DFT results

DFT (r2SCAN) gives PrPdSb (P63/mmc) a crystal density of 8.23 g/cm^3, a ΔE vs. competing phases of 20 meV per atom and an electronic DOS g(EF) of 0.33 per eV per atom. hybrid DFT (HSE06) predicts that Ba2LaTaO6 (C2/m) has a calculated band gap Eg of 5.11 eV. hybrid DFT (HSE06) gives CuGeAsS (R3m) a calculated direct band gap of 0.34 eV, a calculated Eg^SOC of 0.34 eV, a crystal density of 4.97 g/cm^3 and a ΔE vs. competing phases of -32 meV per atom. DFT (r2SCAN) predicts that Ti2Nb2C3 (C2/m) has a r2SCAN plasma frequency of 3.25 eV, an electrical resistivity of a square nanowire 8 nm wide at 300 K (r2SCAN) of 33.7 uOhm cm, a phonon contribution to the resistivity at 77 K (Ziman formula, r2SCAN meta-GGA) of 2.26 uOhm cm, an electron momentum relaxation time at 300 K (Drude model) of 16.7 fs, a temperature coefficient of resistivity (TCR) due to electron-phonon scattering at 300 K, calculated with r2SCAN of 0.460 % per K and a resistivity anisotropy ρ_max/ρ_min (r2SCAN) of 1.94. r²SCAN+DMFT at 600 K with no U on the anions, paramagnetic, at long wavelengths predicts that α-NiMoO4 (C2/m) has a long-wavelength refractive index from DMFT of 2.28. DFT (r2SCAN) predicts that Cs10Mo6N15 (R-3c) (remark: without scattering by electrons; metallic, and in good metals electrons carry most of the heat; the lattice part leaves out scattering by electrons, so may be too high) has a BTE-calculated LTC along the a axis at 300 K using r2SCAN of 0.57 W/m·K, a κL along b at 300 K (r2SCAN, phonon BTE) of 0.57 W/m·K, a κL along c at 300 K (r2SCAN-BTE) of 1.27 W/m·K, an average lattice thermal conductivity κL at 300 K without isotope scattering (Boltzmann transport equation, r2SCAN) of 0.80 W/m·K and a highest principal lattice thermal conductivity (LTC) at 300 K from an r2SCAN phonon BTE calculation of 1.27 W/m·K. DFT (PBEsol) predicts that KCa3Pd8 (R3m) has a room-temperature resistivity of 19.7 uOhm cm. Boltzmann equation in r²SCAN+rVV10 predicts that HgSnS3 (P21/m) has a fraction of the phonon thermal conductivity carried by interband tunneling at 300 K (r2SCAN BTE) of 9.49 %, a mean phonon Γ/ω (r2SCAN+vdW, 300 K) of 3.6 % and a Tr(κL)/3 at 300 K from DFT (r2SCAN) and the Boltzmann transport equation of 1.54 W/m·K. r²SCAN+DMFT at 600 K with a fixed double counting gives YCoGe (Pnma) (remark: with mostly assumed scattering) a paramagnetic-state electron thermal conductivity at 600 K from dynamical mean-field theory of 11.2 W/m·K. Boltzmann equation in r²SCAN+rVV10, with Se's mass set to 127.6 predicts that Cd3SeS2 (Fdd2) (temperature: 300, mass of: Se, mass: 127.6) has a Tr(κph)/3 at T = 300 K from the phonon Boltzmann equation at the r2SCAN level, with one atomic species assigned a different mass of 3.15 W/m·K, a largest principal value of the r2SCAN BTE lattice thermal conductivity tensor at 300 K with the mass of one element artificially altered of 3.31 W/m·K, a lowest directional κL at 300 K (r2SCAN, phonon BTE, mass of one element altered) of 3.02 W/m·K, a ratio of maximum to minimum directional lattice thermal conductivity at 300 K from the Boltzmann transport equation with r2SCAN and an altered atomic mass for one element of 1.10, a κ_lat (avg., isotopically pure, 300 K, r2SCAN-BTE, mass of one element modified) of 3.18 W/m·K and a r²SCAN BTE mode-averaged phonon linewidth normalized by frequency at 300 K with mass substitution on one element of 1.68 %. r²SCAN+U+rVV10 gives molysite (iron(III) chloride) a calculated band gap Eg of 2.17 eV. DFT (r2SCAN) predicts that Zr5Si2Bi (I4/mcm) has a bandwidth of hyperbolic dispersion of 0.00 eV, a C* (CIE L*C*h) of 3, a L* of 73.2, a redness (a*) of -1, a b* of 3 and a lowest principal plasma energy of 2.30 eV. an optimally tuned hybrid (PBE-based, with a spin-orbit correction) gives Mg2CdZn2S5 (Imm2) a calculated lowest direct band gap minus fundamental band gap from the optimally tuned hybrid of 0.01 eV. BSE on r²SCAN predicts that MoSeS (molybdenum sulfide selenide) (P-3m1) has a S K-edge XLD of 0.32 Mb and a Bethe-Salpeter exciton binding energy Eb of the first S 1s absorption peak of -0.3 eV. DFT (r2SCAN) predicts that LuRu2Si2 (I4/mmm) has a formation energy per atom of -0.93 eV per atom. HSE06 with spin-orbit coupling where it matters, at 300 K gives stannite Cu2HgGeTe4 (I-42m) an n-type DOS effective mass md* at the HSE06 level of 0.25 m_e. r²SCAN+rVV10 predicts that BeGeSb2 (I-42d) has a formation energy per atom of 0.02 eV per atom. DFT (r2SCAN) gives ZrZn2Ge2 (Cmcm) an average interband ε2 from 800 to 2500 nm of 41.7, a mean absorption cross section per unit volume of a small sphere in water at wavelengths from 700 to 1350 nm of 3.3 μm² per μm³ and a mean absorption cross section per unit volume of a small sphere in water at wavelengths from 400 to 700 nm of 9.7 μm² per μm³. DD-RSH-CAM with spin-orbit coupling gives Mg4ZnSe5 (Cmc2_1) a calculated band gap Eg of 4.16 eV. r²SCAN+rVV10 predicts that Sc3SiTe2 (Immm) has an incompressibility of 72 GPa. DFT (r2SCAN) predicts that Hf2Mn3Ir (P6_3/mmc) has an average volume per atom of 15.9 Å^3/atom. DFT (r2SCAN) predicts that fergusonite yttrium tantalate (C2/c) has a formation energy per atom of -3.56 eV per atom. In experiments on it, the formation enthalpy is -2067 kJ/mol (powder, 298 K, oxide melt solution calorimetry). DFT (r2SCAN) gives Fe6Al2C (P4/mmm) a crystal density of 6.42 g/cm^3, a ΔE vs. competing phases of 87 meV per atom, a cohesive energy Ec of 4.84 eV per atom and an electronic DOS g(EF) of 0.43 per eV per atom. DFT (r2SCAN) predicts that Cs2ZrO3 (caesium zirconate) (Cmcm) has an average volume per atom of 21.8 Å^3/atom. DFT (r2SCAN) predicts that K2Cd(CO3)2 (R-3m) has an average volume per atom of 13.3 Å^3/atom. DFT (r2SCAN) gives Li2Cd2O3 (R-3m) a shear modulus μ of 55 GPa and a tensile modulus of 142 GPa. r²SCANh predicts that Pb4Zr3TiO12 (PZT 75/25) (Pm) (remark: without LO-TO splitting) has a top zone-centre optical mode of 785 cm⁻¹. DFT (r2SCAN) predicts that the (22-1) surface of Cd2(SO4)(OH)2 (C2/c) has a surface energy per unit area of 0.49 J m-2. a photodiode's simulation (drift-diffusion, with HSE06's gap and AMSET on r²SCAN's bands) gives Na2ZnGeO4 (Pc) (remark: for evenly absorbed light, since the calculation absorbs none) a photodiode cut-off frequency of 0.68 GHz and a saturation photocurrent density of 187.7 A/cm². Boltzmann equation in r²SCAN gives cubic barium fluoride a fraction of the phonon thermal conductivity carried by interband tunneling at 300 K (r2SCAN BTE) of 1.50 %, a ratio of largest to smallest principal lattice thermal conductivity at 300 K from the phonon Boltzmann equation at the r²SCAN level of 1.00, a lattice contribution to the thermal conductivity along the least conducting axis at 300 K, calculated by solving the BTE with the r²SCAN functional of 7.96 W/m·K, a mean relative phonon linewidth at 300 K (BTE, r2SCAN) of 2.63 % and an orientationally averaged κ_lat at 300 K from r2SCAN of 7.96 W/m·K. In the lab, it shows a thermal conductivity of 11.7 W/(m K). AMSET without the carriers' screening of phonons (r²SCAN's bands fitted to HSE06's, with spin-orbit coupling) gives rock-salt CaTe (Fm-3m) a POP share of the total electron scattering rate at 600 K (pure crystal) of 98 %, a ratio of the maximum n-type power factor along the best axis to the worst-axis power factor at the same carrier concentration (AMSET, 600 K) of 1.0, a peak n-type thermoelectric power factor S²σ at 600 K along the most favorable axis, from AMSET of 12.0 μW/(cm K²), an AMSET n-type conductivity at 600 K for n = 10¹⁹ cm⁻³ of 34 S/cm and an AMSET carrier mobility at an n-type doping level of 10¹⁹ cm⁻³ and T = 600 K of 21 cm2/V·s. r²SCAN+rVV10 predicts that Bi2SeS2 (R3m) has a shear modulus μ of 21 GPa and a tensile modulus of 53 GPa.